NiZr$_2$S$_4$ (space group C2/m) by r2SCAN → net magnetization 0.00 Bohr magnetons per atom
FeCo$_3$ (space group P4/mmm) by r2SCAN → ρ 8.63 g/cm³, energy relative to competing phases 14 meV/atom, atomization energy per atom 4.81 eV/atom, DOS at the Fermi level 0.72 per eV per atom
Cu$_2$CdO$_2$ (space group I4$_1$/amd) by r2SCAN → ρ 7.01 g/cm³, atomization energy per atom 3.62 eV/atom
CaPt$_2$Ge$_2$ (space group P4/nmm) by r2SCAN → ρ 10.20 g/cm³, atomization energy per atom 5.07 eV/atom, DOS at the Fermi level 0.42 per eV per atom
KHf$_4$S$_8$ (space group F$\bar{4}$3m) by PBE → formation enthalpy -1.45 eV/atom
TlCo$_3$TeO$_8$ (space group R$\bar{3}$m) by r2SCAN+rVV10 → shear modulus G 36 GPa, elastic modulus (E) 91 GPa
RbVF$_3$ (space group P6$_3$/mmc) by r2SCAN+rVV10 → largest local moment 2.17 μB, saturation magnetization 0.00 T, energy of the lowest non-ferromagnetic order relative to the ferromagnetic state -125 meV per magnetic atom
dimanganese nitride (Mn$_2$N) (space group P4/nmm) by r2SCAN → net magnetization 0.00 Bohr magnetons per atom
AgTaCl$_6$ (space group R$\bar{3}$) by HSE06 → calculated E$_{gap}$ 3.16 eV
CsReO$_2$F$_4$ (space group Cm) by DD-r2SCANH with spin-orbit coupling → DD-r2SCANH minimum direct gap minus fundamental gap 0.02 eV
MnFeO$_2$ (space group Pmc2$_1$) by r2SCAN+U → formation enthalpy -1.67 eV/atom
Hg$_5$Al$_2$Br$_8$ (space group P$\bar{1}$) by r2SCAN+D4 → ρ 6.05 g/cm³
rhombohedral caesium germanium bromide by an optimally tuned hybrid (PBE-based, with a spin-orbit correction) → calculated optimally tuned hybrid-functional separation between the lowest direct gap and the fundamental gap 0.00 eV
BaCu$_2$F$_8$ (space group I422) by r2SCAN → high-frequency dielectric constant ε$_∞$ (r2SCAN) 2.41
Sc$_2$InCl$_2$F$_5$ (space group I4/mmm) by r2SCAN+rVV10 → ρ 3.22 g/cm³, energy relative to competing phases 174 meV/atom, atomization energy per atom 5.03 eV/atom
Ba$_{12}$Cr$_{10}$O$_{25}$(BO$_3$)$_2$ (space group P$\bar{6}$) by r2SCAN+U → largest local moment 2.40 μB, saturation magnetization 0.00 T, energy of the lowest non-ferromagnetic order relative to the ferromagnetic state -93 meV per magnetic atom
MnBO$_3$ (space group C2/c) by r2SCAN+U → shear modulus G 75.7 GPa, elastic modulus (E) 196 GPa
K$_3$Ac$_2$Te$_4$I (space group P2$_1$/m) by r2SCAN+rVV10 → formation enthalpy -1.65 eV/atom
Ge$_2$Sb$_2$Te$_4$Se (space group P3m1) by HSE06 → calculated E$_{gap}$ 0.59 eV; vs measured: Ge2Sb2Te4Se (alloy, R-3m): band gap = 0.59 eV (film, FTIR reflectance and ellipsometry)
MnRu2Te (space group Fm-3m) by PBE → formation enthalpy 0.15 eV/atom
Zr5Si3B (space group P63/mcm) by PBE → average volume per atom 17.6 Å³ per atom
Hg$_3$Au$_2$S$_4$ (space group P$\bar{4}$2c) by r2SCAN+rVV10 → ρ 8.51 g/cm³, energy relative to competing phases 39 meV/atom, atomization energy per atom 2.60 eV/atom
KHClF (space group Ima2) by r2SCAN → average volume per atom 19.4 Å³ per atom
tetragonal strontium titanium oxide by PBE → net magnetization 0.00 Bohr magnetons per atom